Calculated properties

PBE+D3 run on trigonal SnO2 in P3_221, No. 154, (0001) facet, film thickness 6.4 Å finished: theoretical smallest direct gap = 1.582 eV [measured: bulk SnO2 (P42/mnm): band gap 3.64 eV]
DFT (LDA) run on hexagonal NbS2 in P6_3/mmc, No. 194 finished: density of states within about 0.2 eV of the Fermi level = 0.840 states/eV per atom
DFT-PBEsol run on CsCl-type RbBr in Pm-3m, (110) surface, 8.6 Å film finished: mean distance to the nearest neighbour = 3.494 Å, distance between the film's outermost nuclei = 5.741 Å, shortest distance between two atoms = 3.470 Å
DFT-PBE run on pyrite-type NiS2 in Pa-3 finished: volume = 14.8 Å³/atom [measured: volume 15.24 Å³/atom (135 K, diffraction)]
DFT-PBE run on cubic Ru3Pd in Pm-3m, No. 221, (111) facet, film thickness 8.7 Å finished: density of states within about 0.2 eV of the Fermi level = 1.539 states/eV per atom
DFT-r2SCAN run on orthorhombic Hf3WSe8 in Pmm2, No. 25, P replacing Se (PSe) (site 4 of 4), substituted fraction x = 1/16 finished: density of states within about 0.4 eV of the Fermi level = 0.361 states/eV per atom
PET-MAD-S 1.6 (machine-learned potential) run on tetragonal CdHgScNa in P4mm, No. 99, neutral Sc antisite on the Cd site (ScCd), 32-atom supercell, referenced to the pure elements finished: formation energy = 0.86 eV
DFT-PBEsol run on rutile-type RhO2, neutral interstitial H atom (H_i), simulation box of 24 atoms finished: density of states within about 0.4 eV of the Fermi level = 0.532 states/eV per atom
DFT-PBE run on orthorhombic SnTiS3Se in Ima2, No. 46 finished: density of states within about 0.4 eV of the Fermi level = 0.225 states/eV per atom
r2SCAN+D3(BJ) run on cubic CdLi6Br8 in Fm-3m, No. 225 finished: theoretical band gap = 3.94 eV
DFT (LDA) run on triclinic BiPdSb in P-1, No. 2, (110) facet, film thickness 9.4 Å (remark: doubtful: it includes the strain energy of another functional's geometry) finished: surface energy = 0.69 J/m2
PET-MAD-S 1.6 (machine-learned potential) run on hexagonal Ag2ScNaP2 in P-62m, No. 189 finished: shear modulus (Hill average) = 36.16 GPa, Young's modulus (Hill average) = 92.31 GPa, elastic constant C11 = 133.0 GPa, elastic constant C12 = 51.07 GPa, elastic constant C13 = 43.28 GPa, elastic constant C33 = 90.67 GPa
DFT-PBE run on rhombohedral Zn2STe in R3m, No. 160, (11-20) facet, film thickness 4.1 Å finished: theoretical smallest direct gap = 2.598 eV
DFT-PBEsol run on Al2NP in R3m, (11-20) surface, 6.9 Å film finished: mean distance to the nearest neighbour = 1.971 Å, distance between the film's outermost nuclei = 6.326 Å, shortest distance between two atoms = 1.821 Å
DFT-r2SCAN run on monoclinic AlIn2N2As in Cm, No. 8 finished: formation energy = -0.33 eV/atom
PET-OMAD-S (machine-learned potential) run on rhombohedral SnIn3Pt2 in R3m, No. 160 finished: bulk modulus = 99 GPa